As1 Ni1 O6 Sr2 [Fm-3m] by PBE+U → magnetization M 0.00 μB/atom
alpha-NaVO₂, -1.5% equibiaxial strain in (001) by PBEsol (remark: not the ground state) → magnetization M 0.46 μB/atom
O4 Pb1 Ru1 [Cmmm], P = 12 GPa by PBE → magnetization M 0.00 μB/atom
O4 Ti1 V1 [Pc], under biaxial strain of +2.25% in the (001) plane, other dimensions fixed by LDA → magnetization M 0.16 μB/atom
Bi2 Fe3 O9 Sb1 [C2/m] by PBE+U → magnetization M 0.00 μB/atom
Cr1 Na1 Se2 [R-3m] by r2SCAN → magnetization M 0.75 μB/atom [expt.: saturation moment per atom 0.75 μB (single crystal, in a saturating field, 2 K, SQUID magnetometry)]
N2 V1 Zr1 [P4/mmm] by r2SCAN → magnetization M 0.54 μB/atom
B2 Fe1 Ni1 [Amm2], uniaxially strained by +1% along [010] by vdW-DF-C09 → magnetization M 0.23 μB/atom
F4 Hg2 Mn1 [Pbam] by PBE+U → magnetization M 0.00 μB/atom
TaVSe5 [Pmc21] by LAK → magnetization M 0.10 μB/atom
Fe1 Mg1 O10 Zn8 [P1] by PBE+U → magnetization M 0.20 μB/atom
Cu1 Fe2 Li1 O6 [R32] by PBE (remark: not the ground state) → magnetization M 0.60 μB/atom
VZr3SSe7 [P3m1], on the lattice of HfZr3SSe7 by PBE+D3(BJ) → magnetization M 0.09 μB/atom
kappa-Fe₃AlC by AM05 → magnetization M 0.32 μB/atom
CsCl-type CoSi, +3.6% equibiaxial strain in (111) by LDA → magnetization M 0.25 μB/atom
Fe4 Mn1 Ni3 Pd2 [P4mm] by PBE → magnetization M 1.74 μB/atom
TiFe3O6 [R3] by PW91 → magnetization M 1.00 μB/atom
YCu2Er [Fm-3m] by PBEsol → magnetization M 0.64 μB/atom
PbNiCl4 [C2/m], -3% biaxial strain in the (100) plane by rev-vdW-DF2 → magnetization M 0.33 μB/atom
Se4 V1 W1, 2D sheet by r²SCAN+rVV10 → magnetization M 0.16 μB/atom
Mn2 Nb1 O8 Ti1 [Cmmm], constrained to the TiV₂NbO₈ lattice by HSEsol → magnetization M 0.58 μB/atom
Co2 Fe1 Pd1 [P4mm], +2.4% equibiaxial strain in (110) by PBEsol → magnetization M 1.63 μB/atom
C4 Fe1 Lu2 [Ibam] by PBE → magnetization M 0.00 μB/atom
Co3 Mn3 Pt2 [P4mm] by rVV10 (remark: not the ground state) → magnetization M 1.99 μB/atom